First-principles data

vdW-DF-C09 gives CaO₆SnSrTi (Pmmm, no. 47) a formation energy of -2.94 eV/atom. HSEsol predicts that a sheet of CrNbSe4 (remark: doubtful: this k-mesh is coarse for a metal) has a work function of 5.36 eV. Experimentally, InP (P63mc) has a band gap of 1.42 eV (nanostructure, 300 K, photoluminescence). DFT-r2SCAN gives wurtzite InP (P63mc) a calculated band gap of 1.10 eV. DFT-PBEsol gives neutral V(P) (site 3 of 3) in As₃Ga₂In₄P₃ (Cm, no. 8) (periodic cell with 36 atoms) a calculated widest gap near the Fermi level of 0.210 eV and a calculated gap between filled and empty levels of 0.000 eV. PBE+D3(BJ) gives HfTaS2Te2 (P2/m) a volume of 23.4 Å³/atom. PBE+D3(BJ) predicts that P(S) in demicheleite-(Cl) (BiClS) (Pnma, no. 62) (1/8 substitution) has a substitution energy of 2.44 eV. Experiment gives AlO3Sc (perovskite, Pnma) a density of 4.28 g/cm³. DFT-r2SCAN gives AlO₃Sc (R3c, no. 161) a lattice constant a of 5.076 Å, a lattice constant c of 13.14 Å, a density of 4.076 g/cm³, a mean distance to the nearest neighbour of 1.912 Å and a shortest distance between two atoms of 1.872 Å. DFT (LDA) predicts that perovskite NaO₃Sb(100) (11.0-Å-thick slab) has an electron affinity of 5.40 eV. DFT-PBEsol predicts that Nb substituting for Ta in Ti2TaAlC2 (P63mc) (16.7% Nb) has a density of states within about 0.4 eV of the Fermi level of 0.324 states/eV per atom. As measured, GeS (Pnma) has a = 10.494, b = 3.642, c = 4.305 Å (orthorhombic layered, single crystal, 300 K, single-crystal XRD, on the paper's own axes) and a density of 4.24 g/cm³ (orthorhombic). rev-vdW-DF2 predicts that orthorhombic GeS has a lattice constant a of 10.60 Å, a lattice constant b of 3.688 Å, a lattice constant c of 4.279 Å, a density of 4.157 g/cm³, a mean distance to the nearest neighbour of 2.458 Å and a mean spacing of the layers of 5.300 Å. AM05 gives neutral V(Zn) in BaMg₂Si₃Zn₂ (P-4m2, no. 115) (32 atoms per supercell, pure elements as reference) (remark: doubtful: it includes the strain energy of another functional's geometry) a formation energy of 1.06 eV. optB88-vdW predicts that neutral V(Se) in HfSSe (P2₁/m, no. 11) (24 atoms per supercell, pure elements as reference) (remark: doubtful: it includes the strain energy of another functional's geometry) has a formation energy of 3.58 eV.